Simulation summary

DFT-HSE06 gives GaAl₂C (P6₃/mmc) a computed band gap of 0.00 eV.

DFT-r2SCAN predicts that the (100) surface of Ra2MgF6 (I4/mmm) (4.1 Å film) has a computed band gap of 6.93 eV.

HISS predicts that Zr4CoAg (P4/mcc) has a computed band gap of 0.00 eV.

HISS predicts that Ir₄CuAl₂Ga (Fmm2) has a computed band gap of 0.00 eV.

DFT-HSE06 predicts that the BaAg₂Zn₂(100) surface (I4/mmm) (film thickness 7.1 Å) has a computed band gap of 0.00 eV.

DFT-HSE06 predicts that Ba4Mg5Y (P4/mmm) has a computed band gap of 0.00 eV.

DFT-PBEsol predicts that a (101) film of RuCo4Al5 (about 11 Å thick ({510} on the underlying cubic axes), with Ge for the outermost Al) has a computed band gap of 0.00 eV.

DFT-r2SCAN gives CaY3 (P-6m2) a computed band gap of 0.00 eV.

DFT-PBEsol gives the Nb₂GaC MAX phase(112̄0) surface (film thickness 4.7 Å) a computed band gap of 0.00 eV.

HSEsol predicts that the Ag₂ClBr(110) surface (I4̄2d) (film thickness 8.5 Å) has a computed band gap of 2.82 eV.

TM gives MgAuZn₂ (I4̄m2) a computed band gap of 0.00 eV.

r2SCAN+D4 predicts that the Ca₂AuN(110) surface (Cmcm) (film thickness 3.4 Å) has a computed band gap of 0.75 eV.

DFT-HSE06 predicts that Ga₂Al₁₀As₃P₅Sb₄ (Cm) has a computed band gap of 0.18 eV.

r2SCAN+rVV10 predicts that wurtzite AlAs (P63mc) has a computed band gap of 2.08 eV. Experiment gives AlAs (F-43m) a band gap of 2.16 eV.

DFT (LDA) predicts that Mg5CdS6 (C2/m) has a computed band gap of 1.84 eV.

DFT-PBEsol gives the (100) surface of YFeF6 (C2/m) (10.5 Å film) a computed band gap of 0.58 eV.

HISS predicts that a (101̄1)-cut slab of YSi₂ (ca. 8 Å thick, outermost silicon exchanged for tin) has a computed band gap of 0.00 eV.

DFT-HSE06 predicts that the PbSnSe₂(100) surface (P4/nmm) (film thickness 4.4 Å) has a computed band gap of 1.86 eV.

DFT-HSE06 gives the CaPd₂Zn₂(100) surface (I4/mmm) (film thickness 8.2 Å) a computed band gap of 0.00 eV.

DFT-r2SCAN predicts that Ag₂PO₄ (Fddd) (remark: doubtful: it relaxed to a cell whose proportions differ from the given one's by over 8%) has a computed band gap of 0.00 eV.

BEEF-vdW predicts that Ba₇Sr₄Ca (P3̄m1) has a computed band gap of 0.00 eV.

DFT-HSE06 gives Ta₂MoMnRu₂ (I4mm) a computed band gap of 0.00 eV.

DFT (LDA) gives Ni₅SiSeS (Cmcm) a computed band gap of 0.00 eV.

HISS predicts that the CuGa₂Te₄(101) surface (I4̄2m) (film thickness 10.3 Å) has a computed band gap of 0.00 eV.